At the GFN1-xTB (tight binding) level, ordered MoS1.5Se0.5 (P3m1) (+1% uniaxial strain along [11-20], other dimensions held) (remark: doubtful: it relaxed to a cell whose proportions differ from the given one's by over 8%) shows a calculated smallest valence-to-conduction band gap at the same k-point of 0.886 eV. According to DFT (LDA), SnSi2CGe2 (Imm2) (+0.8% uniaxial strain along [010]) has a DOS within ~0.2 eV of EF of 0.021 states/eV per atom, a strain energy per atom of 0.608 meV/atom and a stress along the uniaxial loading direction (positive for tension) of 1.364 GPa. At the DFT-PBEsol level, ordered Mo0.5W0.5N (P-6m2) (+2.4% biaxial strain in the (10-10) plane) shows a volume per atom of 10 Å³ per atom. At the DFT-r2SCAN level, Sn2Ge5Si (R3m) shows a formation energy per atom of 0.1 eV per atom. As measured, MgSiN2 (Pna21) has a smallest direct gap of 6.35 eV (film, optical transmittance). According to DFT-PBEsol, orthorhombic MgSiN2 (Pna21) (-1.2% uniaxial strain along [010]) has a calculated smallest valence-to-conduction band gap at the same k-point of 4.478 eV. At the DFT-PBE level, B32 NaTl shows a DOS within ~0.2 eV of EF of 0.417 states/eV per atom and an average Fermi velocity of 6.653 10⁵ m/s. According to PET-OMat-S (machine-learned potential), SnGe3SSe2Te (Pmm2) has a minimum optical phonon frequency ω_min at the Γ point (imaginary modes negative) of -130.7 cm-1. At the DFT-PBEsol level, SrSbP (P4/nmm) (+0.8% biaxial strain in the (001) plane) shows a volume per atom of 28 Å³ per atom. According to DFT-PBE, BaMnSTe (Pmm2) has a net spin moment of 1.2 μ_B/atom. According to GFN1-xTB (tight binding), Ga7N2P3As2 (Cm) has a K0 of 69 GPa. At the DFT-PBE level, MgZn2S3 (Cc) (remark: doubtful: it includes the strain energy of another functional's geometry) shows a formation energy per atom of -1.0 eV per atom. At the DFT-r2SCAN level, LaAsO4 (I41/amd) (at 16 GPa) shows a minimum optical phonon frequency ω_min at the Γ point (imaginary modes negative) of -102.7 cm-1, a mean high-frequency relative permittivity of 3.463, a n_avg (long-wavelength limit, mean over directions) of 1.861 and an optical birefringence (extraordinary minus ordinary) of 0.069. At the DFT-r2SCAN level, VBi4Al7O18 (P2) shows a net spin moment of 0.1 μ_B/atom. According to DFT-PBE, Ni2Pt (Immm) (on the lattice of Ru2Pt) has a calculated band gap of 0.0 eV. According to optB88-vdW, Zr2SSe3 (P-3m1) (P-3m1 order with 25% unlike pairs) has a calculated band gap of 0.3 eV. According to SevenNet-l3i5 (machine-learned potential), Pb2HfSnO6 (P4/mmm) (at 16 GPa) has a volume per atom of 13 Å³ per atom. As measured, unstrained Ba3PbO (Pm-3m) has a volume of 32.54 Å³/atom (diffraction). At the RPBE level, inverse perovskite Ba3PbO (-0.8% biaxial strain in the (001) plane) shows a volume per atom of 35 Å³ per atom. According to DFT-r2SCAN, MnFeCoNi5 (Pmm2) has a DOS within ~0.2 eV of EF of 0.442 states/eV per atom, a spin polarisation near the Fermi level of -34.64 % and a largest single-site spin moment (m_max) of 3.521 μ_B. At the PBE+U level, AgFeTaO4 (P4322) shows a largest single-site spin moment (m_max) of 3.740 μ_B. At the revPBE level, TaNb3P4 (Imm2) shows a volume per atom of 16 Å³ per atom. At the DFT-PBEsol level, LuGa2AlO6 (R3) (remark: doubtful) shows a calculated band gap of 3.3 eV. At the DFT-PBEsol level, WTiV2O8 (C2/m) (+1.5% uniaxial strain along [100]) shows a DOS within ~0.4 eV of EF of 0.537 states/eV per atom, a spin polarisation near the Fermi level of 67.35 % and a largest single-site spin moment (m_max) of 1.424 μ_B. At the DFT-PBEsol level, HfZrSi4 (F222) (remark: doubtful: it includes the strain energy of another functional's geometry) shows a formation energy per atom of -0.6 eV per atom. At the HSE06@PBE level, GaHfTaO6 (P42nm) (at 7.5 GPa) shows a calculated band gap of 4.4 eV.